RhSnTa4 (#97) by r²SCAN => volume 18.2 Å3/atom
Ga4Al3Sb4As3 (R3m) by PET-OMAD-S (machine-learned potential) => volume 26.1 Å3/atom
B1 SY by r²SCAN => volume 21.1 Å3/atom; vs measured: volume 20.65 Å³/atom (diffraction)
Cs2GeClBr3 (Immm), -1% biaxial strain in the (001) plane by PET-OMAD-S (machine-learned potential) => volume 35.5 Å3/atom
Ti5Pb3 (P63/mcm) by SOGGA => volume 19.3 Å3/atom
C5H12N2S (#14) by LDA => volume 7.9 Å3/atom; vs measured: volume 9.82 Å³/atom (293 K, diffraction)
Co7Ir5 (#156) by MACE-MPA-0 (machine-learned potential) (remark: not the ground state) => volume 12.7 Å3/atom
InGa2Al3N6 (P3m1) by PBEsol => volume 11.6 Å3/atom